Simulation summary

Formula & Symmetry & Case & Functional & Remark & Result & experiment \\
\hline
delafossite LaCuO2 & R-3m & neutral Cu vacancy, under -1.5% of biaxial strain in the (0001) plane (on the ordered crystal's own axes), 28-atom cell & GGA-PBE & - & total magnetic moment per cell 1 Bohr magnetons; largest on-site spin moment 0.097 Bohr magnetons & - \\
cadmium monoantimonide(0 0 1) & Pbca, no. 61 & d_slab = 8.5 Å & r²SCAN & - & electron affinity (EA) 3.69 eV & - \\
AlAg & P4/mmm, no. 123 & - & MACE-MPA-0 (machine-learned potential) & - & Θ_D (elastic) 190.0 K & - \\
As3SbSe3Te3 & - & sheet & r²SCAN & - & electron band mass 0.11 mₑ & - \\
B2 NiMn & Pm-3m & (110) surface, 4.1 Å film & GGA-PBEsol & - & density of states within about 0.2 eV of the Fermi energy 0.673 states/eV per atom; spin polarization around the Fermi energy -21.45 %; largest on-site spin moment 3.627 Bohr magnetons & - \\
Ga2Sc3InN6 & Cm, no. 8 & - & GGA-PBE & doubtful & electron band mass 0.39 mₑ & - \\
germanium monoarsenide & I4mm, no. 107 & - & TPSS & - & density of states within about 0.4 eV of the Fermi energy 0.313 states/eV per atom & - \\
Cs2LiSbI5Br & Pm, no. 6 & - & GGA-PBE & doubtful: the cell and its end members may not have kept one structure & enthalpy of mixing ΔH_mix from the Amm2 end members Cs2LiSbBr6 and Cs2LiSbI6 2.804 meV/atom & - \\
MnNiAl2 & P4/mmm & - & GGA-PBEsol & doubtful: it includes the strain energy of another functional's geometry & formation energy -0.46 eV/atom & - \\
AgBa3N & P63/mmc & - & GGA-PBEsol & doubtful & density of states within about 0.4 eV of the Fermi energy 0.763 states/eV per atom & - \\
CaCd3 & Pm-3m & neutral Cd vacancy, 32-atom cell, Cd-rich & PET-OMat-S (machine-learned potential) & - & energy of formation 0.64 eV & - \\
Mg2TiSnO6 & R3, no. 146 & - & MACE-MPA-0+D3(BJ) (machine-learned potential) & - & formation energy -2.73 eV/atom & - \\
GeSi5 & P3m1, no. 156 & - & GGA-PBE & - & cell parameter a 3.897 Å; unit cell dimension c 9.537 Å & - \\
Hf3ZrC2Si2 & Pm & - & r2SCAN+D3(BJ) & - & density of states within about 0.4 eV of the Fermi energy 0.256 states/eV per atom & - \\
TaNbP2 & P-6m2 & (11-20) surface, 5.0 Å film & MACE-MPA-0 (machine-learned potential) & - & γ_surf 1.95 J/m² & - \\
Ta2Si & I4/mcm & neutral Si vacancy, 24-atom cell, Si-rich & SevenNet-0 (machine-learned potential) & - & energy of formation 2.87 eV & - \\
orthorhombic barium silicide & - & neutral Si self-interstitial, 24-atom supercell, Ba-rich conditions & LAK & doubtful: it includes the strain energy of another functional's geometry & energy of formation 3.08 eV & - \\
InGa2AlO6 & R3, no. 146 & neutral In-site vacancy, 40-atom cell, chemical potentials of the pure elements & PBEsol+D3 & doubtful: it includes the strain energy of another functional's geometry & energy of formation 8.60 eV & - \\
V2CoNiSi2 & P-4m2 & - & RPBE & - & magnetic moment per atom 0.12 μB per atom & - \\
LaPd2Sb2 & P4/nmm, no. 129 & - & GGA-PBEsol & - & cell parameter a 4.627 Å; unit cell dimension c 10.40 Å; mass per unit volume 8.877 g/cm³; ⟨d_NN⟩ 2.779 Å; shortest nearest-neighbor distance 2.578 Å & a = 4.568, c = 10.266 Å (polycrystal) \\
D024 TiNi3(0001) & - & d_slab = 14.6 Å & r2SCAN+rVV10 & doubtful: it includes the strain energy of another functional's geometry & γ_surf 2.64 J/m² & - \\
L12 LuPd3(1 1 1) & - & d_slab = 4.6 Å & GGA-PBEsol & - & density of states within about 0.2 eV of the Fermi energy 0.651 states/eV per atom & - \\
Fe5CoRhPd3 & P4mm, no. 99 & - & r2SCAN+rVV10 & - & magnetic moment per atom 1.95 μB per atom & - \\
Fe2CoNi & Cm, no. 8 & - & SevenNet-0 (machine-learned potential) & - & bulk modulus 110 GPa & - \\